Computed values

With GGA-PBE, we obtain for Mn2PBr [Cm] ([100] axis strained uniaxially by -1%) an average DOS within approximately ±0.4 eV of the Fermi level of 0.405 states/eV per atom, a maximum spin magnetic moment on a single atom of 3.635 Bohr magnetons, an E_strain of 0.398 meV atom⁻¹ and a uniaxial stress (+ tensile, − compressive) of -0.538 GPa.

With GGA-PBEsol, we obtain for ordered ZnS0.25Se0.5Te0.25 [Pmm2] (uniaxial [100] strain of +2%, laterally clamped) a directionally averaged hole effective mass (harmonic mean) of 0.228 m₀, an E_strain of 2.664 meV atom⁻¹ and a uniaxial stress (+ tensile, − compressive) of 2.151 GPa.

Calculations on NbVO5 [Cm] (-0.8% biaxial strain parallel to (001)) with GGA-PBEsol yield a directionally averaged hole effective mass (harmonic mean) of 2.054 m₀, an E_strain of 1.945 meV atom⁻¹ and an average in-plane normal stress (+ tensile, − compressive) of -2.704 GPa.

Calculations on ordered YNi4Ga0.5Al0.5 [Cmmm] (-0.5% biaxial strain parallel to (010)) with GGA-PBEsol yield an average DOS within approximately ±0.4 eV of the Fermi level of 0.664 states/eV per atom, an E_strain of 0.609 meV atom⁻¹ and an average in-plane normal stress (+ tensile, − compressive) of -1.491 GPa.

With GLLB-SC, we obtain for ordered In0.5Al0.5N [P3m1] a calculated band gap Eg of 1.57 eV. Experiment gives In0.5Al0.5N (alloy, wurtzite, P63mc) an optical gap of 2.56 eV (film, sputtered on sapphire, degenerate n-type 10^20-10^21 cm-3, Burstein-Moss shifted).

With GGA-PBEsol, we obtain for wurtzite BN (uniaxial [11-20] strain of +3%, laterally clamped) a total (electronic + ionic) dielectric constant of 7.0. In experiments on unstrained BN (phase not stated), the static permittivity is 7.1 (298 K, from infrared measurement).

With LDA+U, we obtain for Mg3NiO4 [Pm-3m] (remark: not the ground state) a calculated band gap Eg of 2.71 eV.

With LDA, we obtain for RhPtO4 [Cmmm] (+1.5% uniaxial strain along [010]) (remark: doubtful: the average over energy may be far from the value at the Fermi level itself, and can even change the other way) an average DOS within approximately ±0.2 eV of the Fermi level of 0.666 states/eV per atom.

With HSE06@PBE, we obtain for ordered In0.5Ga0.5S [R3m] a calculated Eg^dir of 1.626 eV.

Calculations on a freestanding sheet of NbMoS3Se (uniaxial ε = -1.5% along the shortest lattice translation) with MACE-MPA-0 (machine-learned potential) yield an E_strain of 2.196 meV atom⁻¹ and a uniaxial stress (tension positive) of -1.519 N/m.

With PET-MAD-S 1.6 (machine-learned potential), we obtain for LuScTa2Se8 [Cm] a cell volume per atom of 27.2 Å³/atom.

Calculations on GeBi2S2Te2 [R3m] (1.5 GPa) with rVV10 yield a dilatation ΔV/V of -3.587 %.

With GGA-PBEsol, we obtain for SnSiO4 [C2] (+1% uniaxial strain along [001]) an electron effective mass m* of 0.64 m₀.

With PBE+D3(BJ), we obtain for TiMoSe2Te2 [P-6m2] (+0.8% biaxial strain in the (0001) plane) a cell volume per atom of 22.6 Å³/atom.

Calculations on ScCuSi [P-62m] with GGA-PBE yield a formation energy from the elements of -0.67 eV atom⁻¹.

Calculations on a sheet of Mo2SSe3 (+2% uniaxial strain in its plane, at right angles to a shortest lattice vector, other dimensions held) with GGA-PBEsol (remark: doubtful) yield an electron affinity χ of 3.88 eV.

With GGA-PBE, we obtain for Al5GaAs4Sb2 [P1] (+2% biaxial strain in the (100) plane) a first-shell As bond distance (max.) of 2.568 Å and an out-of-plane strain ε⊥ for the (100) orientation of -1.037 %.

With SCAN, we obtain for SnSi2 [I4/mmm] an average DOS within approximately ±0.2 eV of the Fermi level of 0.443 states/eV per atom and a mean Fermi speed of 12.66 10⁵ m/s.

With PBE+D3(BJ), we obtain for CdSnS3 [R3m] ([1-100] axis strained uniaxially by +1.5%) an average transverse strain of -0.549 %.

Calculations on Ti6BSi2 [P-62m] (+3% biaxial strain in the (0001) plane) with GGA-PBE yield a unit cell dimension a of 6.992 Å, a c-axis length of 3.236 Å, a density ρ of 4.294 g/cc, a mean NN distance of 2.523 Å, a minimum distance from B to its nearest neighbors of 2.325 Å and a first-shell B bond distance (max.) of 2.325 Å. When unstrained Ti6BSi2 (P-62m) is measured, a = 6.803, c = 3.337 Å (polycrystal, 295 K, X-ray diffraction).

Calculations on Pb5CdTe6 [C2/m] (-1% uniaxial strain along [100]) with GFN1-xTB (tight binding) yield a cell volume per atom of 30.0 Å³/atom.

Calculations on Zn7S6Se [Imm2] with LDA yield a cell volume per atom of 19.1 Å³/atom.

With GGA-PBEsol, we obtain for ErGa2 [P6/mmm] (+0.5% biaxial strain parallel to (10-10)) a cell volume per atom of 19.6 Å³/atom. Experiment gives unstrained ErGa2 (P6/mmm) a volume of 20.26 Å³/atom (diffraction).

Calculations on ordered In0.5Al0.5Sb [R3m] ([0001] axis strained uniaxially by -2%) with GGA-PBE (remark: without LO-TO splitting) yield a highest Γ-point phonon frequency of 305 cm⁻¹.